compound  space group  system  experiment  theory  calculated VBM–CBM gap [eV]
KCdWNbO6  F-43m  -  -  r2SCAN  0.0
strontium aluminum tantalate  P4/mmm, no. 123  uniaxial [100] strain of -0.5%  -  HSE06@PBE  3.0
ordered ZnIn₀.₅Al₁.₅O₄  R-3m, no. 166  -  -  LDA  3.0
ceria (CeO₂)  Fm-3m, no. 225  under biaxial strain of +0.5% in the (001) plane  unstrained CeO2 (Fm-3m): band gap 3.19 eV  HSE06  3.5
Ge₂As₂Te₅  P-3m1, no. 164  -  -  LDA  0.2
ZnHg3Se4  P-43m  -  -  HSE06+D3(BJ)  0.3
yttrium niobate  P2/c, no. 13  -  YNbO4 (C2/c): band gap 4.4 eV (transmittance)  HSE06@PBE  5.4
HgAl2Te4  I-4  -  -  HSE06@PBE  1.8
magnesium niobate  P4₂/mnm, no. 136  -  MgNb2O6 (Pbcn): optical gap 4.2 eV (single crystal, 15 K, optical absorption edge)  HSE06@PBE  4.1
LaFeSe₃  Pm-3m, no. 221  -  -  HSE03  0.0
Ga₃PAs₂  I-4m2, no. 119  -  -  r2SCAN  1.3
NbW₃Se₆Te₂  Pm, no. 6  uniaxial [010] strain of +1.6%  -  PBE+D3(BJ)  0.0